According to SCAN, hafnium titanate (Pmmn) (remark: doubtful: it includes the strain energy of another functional's geometry) has an E_form of -3.55 eV/atom. When HfTiO4 (orthorhombic alpha-PbO2 type, disordered, Pbcn) is measured, the formation enthalpy is -2034 kJ/mol, or -3.513 eV/atom (powder, 298 K, oxide-melt solution calorimetry with tabulated oxide enthalpies). At the PBEsol level, a sheet of zirconium disulfide (under an in-plane biaxial strain of -0.75%) shows an E_strained − E_unstrained of 1.378 meV atom⁻¹ and an average in-plane stress (tensile positive) of -0.728 N/m. At the PBE level, Ti2CoCu (P4/mmm) (biaxially strained by +1% in the (100) plane) shows a mean density of states in a window of roughly ±0.2 eV centred on EF of 1.209 states/eV per atom, a DOS spin polarization near EF of 9.65 %, a largest local magnetic moment (spin contribution) of 0.774 Bohr magnetons, an E_strained − E_unstrained of 1.163 meV atom⁻¹ and a half-trace of the in-plane stress tensor (compression negative) of 1.325 GPa. According to PBE, EuSnNP (P3m1) has a mean density of states in a window of roughly ±0.2 eV centred on EF of 0.902 states/eV per atom, a ⟨vF⟩ of 1.562 10⁵ m/s and a largest local magnetic moment (spin contribution) of 6.361 Bohr magnetons. At the LDA level, vysotskite (palladium sulfide) (remark: doubtful: it includes the strain energy of another functional's geometry) shows an E_form of -0.48 eV/atom. Measurements on it find a formation enthalpy of -75 kJ/mol. At the PBE level, YGaN2 (P3m1) (same cell size and shape as ScGaN2) shows a calculated electronic band gap of 1.25 eV. According to PBE, Li2ZnCdP2 (P-4m2) (+2% uniaxial deformation along [100], cell otherwise fixed) has an average nearest-neighbour interatomic distance of 2.557 Å, a minimum distance from Zn to its nearest neighbors of 2.512 Å and a maximum distance from Zn to its first-shell neighbors of 2.547 Å. At the GW (G0W0@PBE) level, InAlN2 (P3m1) (20 GPa) shows a calculated electronic band gap of 2.31 eV. When Al0.5In0.5N (alloy, wurtzite, P63mc) is measured, the optical gap is 2.56 eV (film, sputtered on sapphire, degenerate n-type 10^20-10^21 cm-3, Burstein-Moss shifted).